First-principles data

Crystal; Symmetry; Theory; Result; measured
NaAsS2; Cc; rev-vdW-DF2; average volume per atom 23.1 Å3/atom; NaAsS2 (P21/c): volume = 23.00 Å³/atom (diffraction)
InSnSBr; No. 31; r²SCAN+rVV10; average volume per atom 27.7 Å3/atom; -
monoclinic AlNbO4; -; r²SCAN+rVV10; "highest Γ-point phonon frequency without LO–TO splitting 940 1/cm; position of the strongest Raman peak between 120 and 400 cm⁻¹ 125 1/cm; Raman scattering efficiency of the strongest peak in the 120–400 cm⁻¹ range 59.5 10⁻⁹ per cm and steradian; total Raman dS/dΩ (non-LO modes, 120–400 cm⁻¹) 243.9 10⁻⁹ per cm and steradian; Raman area ratio A_peak/A_total (strongest peak within 120–400 cm⁻¹ over full spectrum) 6 %"; -
PON; P32; DFT (r2SCAN); total magnetic moment per atom 0.00 μB/atom; -
CsBaSb; No. 194; DFT (r2SCAN); "lightest principal electron mass 0.25 m₀; electron effective mass in the heaviest direction 0.38 m₀; electron DOS mass 0.51 m₀; splitting between the lowest and next conduction bands at the conduction band minimum 0.28 eV; minimum interband spacing to the next-higher band over near-edge electron states 0.19 eV; energy separation between the CBM and the opposite-spin conduction band edge 0.00 eV"; -
SrMg3Tl; No. 129; DFT-PBEsol; "density 4.48 g/cm3; N(EF) 0.36 per eV per atom"; -
Zr2O3(C4O4); No. 65; r²SCAN+rVV10; "density 2.94 g/cm3; E_compound − E_competing phases 306 meV per atom; E_coh 6.75 eV atom⁻¹"; -
C14 HfAl2; -; r²SCAN, for the best-conducting or the mean polarisation; energy of the first plasmon for the polarisation of highest conductivity or averaged over polarisations 17.35 eV; -